crystal & space group & case & method & remark & result & expt. \\
\hline
Mo$_2$BGe & No. 194 & - & GGA-PBEsol & - & lowest optical phonon at the zone centre (negative if imaginary) 108.9 cm⁻¹; resistivity from phonons at 300 K (in the basal plane) 32.90 μΩ cm; resistivity from phonons at 300 K (along c) 26.00 μΩ cm; electron-phonon coupling constant λ 0.711; electrons' mean free path at 300 K 4.312 nm & - \\
Sr$_2$Cd$_4$AlInSi$_2$ & No. 5 & at 0.5 GPa & r²SCAN & - & lowest optical phonon at the zone centre (negative if imaginary) 50.43 cm⁻¹ & - \\
ordered Si$_{0.5}$Ge$_{0.5}$ & No. 187 & - & GFN1-xTB (tight binding) & - & lowest optical phonon at the zone centre (negative if imaginary) 49.64 cm⁻¹ & - \\
Al3As5GaIn & Imm2, #44 & - & HSE & - & lowest optical phonon at the zone centre (negative if imaginary) 54.99 cm⁻¹ & - \\
CsRb2CeCl6 & R3, #146 & - & r²SCAN & - & lowest optical phonon at the zone centre (negative if imaginary) 42.10 cm⁻¹ & - \\
cristobalite-type GeO$_2$ & No. 92 & - & r²SCAN & - & lowest optical phonon at the zone centre (negative if imaginary) 71.57 cm⁻¹; lattice thermal conductivity across the c axis at 300 K 5.860 W/(m K) & GeO2 (P42/mnm): thermal conductivity 52.9 W/(m K) (film, 1100 nm, along c, 300 K, time-domain thermoreflectance) \\
β-Sn & I41/amd & -0.5% uniaxial strain along [001] & LDA+SOC & - & lowest optical phonon at the zone centre (negative if imaginary) 45.51 cm⁻¹ & - \\
MgPdCuGa & No. 216 & - & SG4 & - & lowest optical phonon at the zone centre (negative if imaginary) 111.7 cm⁻¹ & - \\
hexagonal WC & P-6m2 & +0.8% uniaxial strain along [0001] & HSE & - & lowest optical phonon at the zone centre (negative if imaginary) 574.7 cm⁻¹ & - \\
ZnN$_6$ & No. 5 & -1.6% biaxial strain in the (001) plane & r²SCAN & - & lowest optical phonon at the zone centre (negative if imaginary) 45.73 cm⁻¹; mean electronic relative permittivity 2.976; long-wavelength refractive index (mean over directions) 1.725 & - \\
GaAlB$_2$N$_4$ & No. 6 & - & GGA-PBEsol & - & lowest optical phonon at the zone centre (negative if imaginary) 200.4 cm⁻¹; mean electronic relative permittivity 5.157; long-wavelength refractive index (mean over directions) 2.271 & - \\
L10 NiFe & No. 123 & +1.5% biaxial strain in the (110) plane & HSE & doubtful: it relaxed to a cell whose proportions differ from the given one's by over 8% & lowest optical phonon at the zone centre (negative if imaginary) 202.0 cm⁻¹ & - \\
InGa$_4$P$_3$Sb$_2$ & No. 160 & +3% biaxial strain in the (0001) plane & r²SCAN & - & lowest optical phonon at the zone centre (negative if imaginary) 39.92 cm⁻¹ & - \\
monoclinic NiP$_2$ & - & +1.5% biaxial strain in the (010) plane & r²SCAN & - & lowest optical phonon at the zone centre (negative if imaginary) 122.2 cm⁻¹ & - \\
antiperovskite Ti$_3$InN & - & +2% biaxial strain in the (001) plane & PET-OMat-S (machine-learned potential) & - & lowest optical phonon at the zone centre (negative if imaginary) 147.7 cm⁻¹ & - \\
MgAg2SiS4 & I-4 & - & GGA-PBEsol & - & lowest optical phonon at the zone centre (negative if imaginary) 30.84 cm⁻¹; mean electronic relative permittivity 6.136; long-wavelength refractive index (mean over directions) 2.477; birefringence (extraordinary less ordinary index) -0.074 & - \\
Ge2SSeTe2 & Pm & - & rVV10 & - & lowest optical phonon at the zone centre (negative if imaginary) 39.24 cm⁻¹ & - \\
BaSiN$_2$ & No. 122 & - & r²SCAN & - & lowest optical phonon at the zone centre (negative if imaginary) 82.52 cm⁻¹ & - \\
TiTeHBr & R3m & - & r2SCAN+D3(BJ) & - & lowest optical phonon at the zone centre (negative if imaginary) 106.6 cm⁻¹ & - \\
chalcopyrite CuGaSe2 & I-42d & +1% biaxial strain in the (100) plane, other dimensions held & r²SCAN & - & lowest optical phonon at the zone centre (negative if imaginary) 66.64 cm⁻¹ & - \\
SrH$_2$CdO$_2$Cl$_2$ & No. 156 & - & GGA-PBEsol & - & lowest optical phonon at the zone centre (negative if imaginary) 41.87 cm⁻¹; mean electronic relative permittivity 3.356; long-wavelength refractive index (mean over directions) 1.832; birefringence (extraordinary less ordinary index) -0.054 & - \\
Y$_2$ScInN$_4$ & No. 25 & - & MACE-MPA-0+D3(BJ) (machine-learned potential) & - & lowest optical phonon at the zone centre (negative if imaginary) 108.8 cm⁻¹ & - \\
RhCu$_3$ & No. 25 & - & GGA-PBEsol & - & lowest optical phonon at the zone centre (negative if imaginary) 86.92 cm⁻¹; electron-phonon coupling constant λ 0.259; electrons' mean free path at 300 K 9.422 nm & - \\
Y$_2$ZrN$_3$ & No. 164 & at 8 GPa & GGA-PBEsol & - & lowest optical phonon at the zone centre (negative if imaginary) 145.8 cm⁻¹ & - \\
TiS$_2$ & No. 29 & on the lattice of HfS2 & r²SCAN & - & lowest optical phonon at the zone centre (negative if imaginary) -38.92 cm⁻¹ & - \\
Ga2Al4AsSb5 & P3m1 & - & PET-OMat-S (machine-learned potential) & - & lowest optical phonon at the zone centre (negative if imaginary) 30.29 cm⁻¹ & - \\
AlB$_5$P$_5$As & No. 6 & - & r²SCAN & - & lowest optical phonon at the zone centre (negative if imaginary) 68.93 cm⁻¹ & - \\
MgCd$_2$Se$_3$ & No. 36 & +1% biaxial strain in the (001) plane & PET-OMAD-S (machine-learned potential) & - & lowest optical phonon at the zone centre (negative if imaginary) 34.24 cm⁻¹ & - \\
Mn$_2$Ge & No. 194 & +4.5% shear strain between [0001] and [11-20] & GGA-PBEsol & doubtful: two programs disagree under PBEsol & lowest optical phonon at the zone centre (negative if imaginary) -65.19 cm⁻¹ & - \\
TaPd2 & Immm & - & PET-OMat-S (machine-learned potential) & - & lowest optical phonon at the zone centre (negative if imaginary) 116.6 cm⁻¹ & - \\
delafossite LaCuO2 & R-3m & +3% uniaxial strain along [11-20] & MACE-MPA-0 (machine-learned potential) & - & lowest optical phonon at the zone centre (negative if imaginary) 106.5 cm⁻¹ & - \\
ThNF & No. 166 & +0.75% biaxial strain in the (0001) plane & SevenNet-0 (machine-learned potential) & - & lowest optical phonon at the zone centre (negative if imaginary) 80.78 cm⁻¹ & - \\